Calculated properties

Calculations on zero-dimensional perovskite Cs4PbBr6 with r²SCAN (remark: doubtful: it includes the strain energy of another functional's geometry) yield a formation energy of -1.91 eV/atom.

With r2SCAN+rVV10, we obtain for rock-salt YS (Fm-3m) (remark: doubtful: it includes the strain energy of another functional's geometry) a formation energy of -2.36 eV/atom.

Calculations on In3N2As (Imm2) with PET-OMAD-S (machine-learned potential) yield a formation energy of 0.04 eV/atom.

Calculations on demicheleite-(Cl) (BiSCl) with SevenNet-0+D3(BJ) (machine-learned potential) yield a formation energy of -0.83 eV/atom. In experiments on BiSCl (Pnma), the formation enthalpy is -208 kJ/mol (give or take 0.023, at 298 K, from decomposition pressures).